* PbHf₂SiO₈ in P3m1, #156: SevenNet-0 (machine-learned potential) formation energy from the elements -2.46 eV/atom
* Hf₈Al₄CN₃ in P-3m1, #164, biaxially strained by +1.5% in the (0001) plane: PBEsol mean atomic volume 15.9 Å3/atom
* Cu3As in Pm-3m: PBEsol mean atomic volume 12.7 Å3/atom; vs measured: Cu3As (P-3c1): volume = 13.48 Å³/atom (diffraction)
* Li₂TaSbO₆ in R-3, #148: PBE compression modulus 148 GPa
* In₂GaNAs₂ in P3m1, #156, at 1.5 gigapascals: PBE volumetric strain -2.556 %
* MgZn5O6 in Cm: PBEsol formation energy from the elements -1.83 eV/atom
* AlVC2 in P3m1: PBE mean atomic volume 11.4 Å3/atom
* AsI₃ in P6₃, #173, at the lattice parameters of PI₃: r²SCAN+D3(BJ) mean nearest-neighbour distance 2.591 Å, average distance from the As site to its 3 nearest neighbors 2.591 Å
* GeSi₂O₆ in C222, #21, biaxially strained by -1.5% in the (001) plane: LDA strain-induced change in total energy 2.143 meV atom⁻¹, average in-plane stress (σ_xx + σ_yy)/2 (tensile > 0) -1.613 GPa
* CdPtCl₆ in R-3, #148: PBE calculated electronic band gap 1.23 eV
* Hf₂ZrS₂Se₄, two-dimensional structure, biaxial in-plane strain ε = -1%: PBE electron affinity 5.11 eV
* Ga₂AlAs₃ in Cm, #8: PBEsol calculated density 4.750 g/cm³, mean nearest-neighbour distance 2.454 Å, unit-cell edge length a 17.46 Å, cell parameter along the b axis 4.012 Å, c-axis length 8.022 Å, angle between the a and c axes of the conventional cell 103.3 degrees
* RuCo₄Cu in C2/m, #12, uniaxial strain ∥ [100]: +2.4%: MACE-MPA-0 (machine-learned potential) strain-induced change in total energy 5.652 meV atom⁻¹, uniaxial stress (+ tensile, − compressive) 6.303 GPa
* CaCo₂PAs in I4mm, #107: PW91 near-Fermi-level density of states (DOS, window half-width ≈ 0.2 eV) 0.553 states/eV per atom, spin polarisation near the Fermi level 28.67 %, largest local magnetic moment (spin contribution) 0.533 μB
* YPbPO in P4/mmm, #123: PBE elastic tensor component C13 39.74 GPa, elastic tensor component C33 105.3 GPa, elastic tensor component C44 29.57 GPa, isotropic Poisson ratio (VRH) 0.268, polycrystalline longitudinal elastic wave velocity v_l 4.380 km/s, polycrystalline transverse sound velocity 2.465 km/s
* SiO2 in Fd-3m, +0.5% biaxial strain in the (111) plane: Tersoff (force field) (remark: without LO-TO splitting) highest optical phonon frequency at Γ 1233 cm⁻¹; vs measured: unstrained SiO2 (P42/mnm): highest zone-centre phonon = 966.2 cm⁻¹ (Raman)
* HfCr2N3 in I4/mmm: r²SCAN calculated electronic band gap 0.00 eV
* W₃MoSe₅Te₃ in Pm, #6, +3.6% shear deformation between [010] and [001]: PBE (remark: doubtful) electron band mass 0.54 mₑ
* HfZrN₂ in P4/mmm, #123: PBEsol θ_D from elastic constants 576.1 K
* TaReSi in Ima2, #46, +1.5% biaxial (100) strain at constant perpendicular cell length: r²SCAN (remark: doubtful: a label or description may not fit the structure that was computed) maximum first-shell Re–neighbour separation r_max 3.057 Å
* GaCu₂ in I4/mmm, #139: PBEsol elastic tensor component C44 73.23 GPa
* Pb₂WTeO₈ in I-4, #82: PBE (remark: doubtful: it includes the strain energy of another functional's geometry) formation energy from the elements -1.48 eV/atom
* InP in P6₃mc, #186, at the lattice parameters of InAs: PBE lowest zone-center optical phonon frequency (negative if imaginary) 55.28 cm⁻¹
* Zn₆SSe₅ in Cm, #8: Stillinger-Weber (force field) mean atomic volume 22.3 Å3/atom